First-principles data

formula	symmetry	system	experiment	theory	result
KSnAs	P63mc	temperature: 300	-	HSE	lattice part of the thermal conductivity parallel to c at 300 K (Boltzmann transport theory, HSE06 hybrid DFT) 1.62 W/(m·K)
calcium niobium oxide (CaNb4O10)	#1	temperature: 300	-	HSE	lattice part of the thermal conductivity parallel to c at 300 K (Boltzmann transport theory, HSE06 hybrid DFT) 2.92 W/(m·K)
lead platinum oxide (Pb2PtO6)	#136	temperature: 300	-	HSE	lattice part of the thermal conductivity parallel to c at 300 K (Boltzmann transport theory, HSE06 hybrid DFT) 11.06 W/(m·K); relative increase in HSE06 κph at T = 300 K with all elements monoisotopic 0.22 %
wurtzite gallium monophosphide	-	temperature: 300	GaP (F-43m): thermal conductivity 0.8 W/(cm K)	HSE	lattice part of the thermal conductivity parallel to c at 300 K (Boltzmann transport theory, HSE06 hybrid DFT) 109.28 W/(m·K)
hafnium trisulphide	#11	temperature: 300	-	HSE06+D3	lattice part of the thermal conductivity parallel to c at 300 K (Boltzmann transport theory, HSE06 hybrid DFT) 2.43 W/(m·K)
scheelite zirconium orthogermanate	-	temperature: 300	-	HSE	lattice part of the thermal conductivity parallel to c at 300 K (Boltzmann transport theory, HSE06 hybrid DFT) 9.23 W/(m·K)
Mg2AsN3	#36	temperature: 300	-	HSE	lattice part of the thermal conductivity parallel to c at 300 K (Boltzmann transport theory, HSE06 hybrid DFT) 50.98 W/(m·K)
Mg3Nb2O8	C2/c	temperature: 300	-	HSE	lattice part of the thermal conductivity parallel to c at 300 K (Boltzmann transport theory, HSE06 hybrid DFT) 6.25 W/(m·K)
Tb2TeS2	#62	temperature: 300	-	HSE	lattice part of the thermal conductivity parallel to c at 300 K (Boltzmann transport theory, HSE06 hybrid DFT) 1.60 W/(m·K)
rutile SnO2	P42/mnm	temperature: 300	thermal conductivity 51.4 W/(m K) (tetragonal, single crystal, along c, 298 K, laser flash)	HSE	lattice part of the thermal conductivity parallel to c at 300 K (Boltzmann transport theory, HSE06 hybrid DFT) 61.22 W/(m·K)
spinel Y2MgTe4	-	temperature: 300	-	HSE	lattice part of the thermal conductivity parallel to c at 300 K (Boltzmann transport theory, HSE06 hybrid DFT) 3.47 W/(m·K)
barium copper scandium sulfide (BaCuScS3)	#63	temperature: 300	-	HSE	lattice part of the thermal conductivity parallel to c at 300 K (Boltzmann transport theory, HSE06 hybrid DFT) 2.42 W/(m·K)
lanthanum gallium oxide (La3GaO6)	#36	temperature: 300	-	HSE	lattice part of the thermal conductivity parallel to c at 300 K (Boltzmann transport theory, HSE06 hybrid DFT) 3.55 W/(m·K)
chalcopyrite ZnSnP2	I-42d	temperature: 300	thermal conductivity 4.2 W/(m K) (polycrystal, 300 K, flash thermal diffusivity)	HSE	lattice part of the thermal conductivity parallel to c at 300 K (Boltzmann transport theory, HSE06 hybrid DFT) 38.90 W/(m·K)
C-type scandium sesquioxide	-	temperature: 300	thermal conductivity 16.5 W/(m K) (295 K)	HSE	lattice part of the thermal conductivity parallel to c at 300 K (Boltzmann transport theory, HSE06 hybrid DFT) 14.20 W/(m·K)
calcium gallium telluride (CaGa2Te4)	#66	temperature: 300	-	HSE	lattice part of the thermal conductivity parallel to c at 300 K (Boltzmann transport theory, HSE06 hybrid DFT) 0.74 W/(m·K)
MgZnSe2	Pmn21	temperature: 300	-	HSE	lattice part of the thermal conductivity parallel to c at 300 K (Boltzmann transport theory, HSE06 hybrid DFT) 12.56 W/(m·K)
chalcopyrite magnesium germanium diphosphide	-	temperature: 300	-	HSE	lattice part of the thermal conductivity parallel to c at 300 K (Boltzmann transport theory, HSE06 hybrid DFT) 26.36 W/(m·K)
In2GeSe	#122	temperature: 300	-	HSE	lattice part of the thermal conductivity parallel to c at 300 K (Boltzmann transport theory, HSE06 hybrid DFT) 5.55 W/(m·K)
AgGa2AsSe2	#119	temperature: 300	-	HSE	lattice part of the thermal conductivity parallel to c at 300 K (Boltzmann transport theory, HSE06 hybrid DFT) 1.45 W/(m·K)
cadmium titanium oxide (Cd3Ti2O7)	#36	temperature: 300	-	HSE	lattice part of the thermal conductivity parallel to c at 300 K (Boltzmann transport theory, HSE06 hybrid DFT) 2.51 W/(m·K)
lutetium indium oxide (LuInO3)	#73	temperature: 300	-	HSE	lattice part of the thermal conductivity parallel to c at 300 K (Boltzmann transport theory, HSE06 hybrid DFT) 8.83 W/(m·K)
indium monoantimonide-I	-	temperature: 300	thermal conductivity 0.166 W/(cm K) (298 K)	HSE	lattice part of the thermal conductivity parallel to c at 300 K (Boltzmann transport theory, HSE06 hybrid DFT) 17.11 W/(m·K)
BaSiN2	#64	temperature: 300	-	HSE	lattice part of the thermal conductivity parallel to c at 300 K (Boltzmann transport theory, HSE06 hybrid DFT) 8.42 W/(m·K)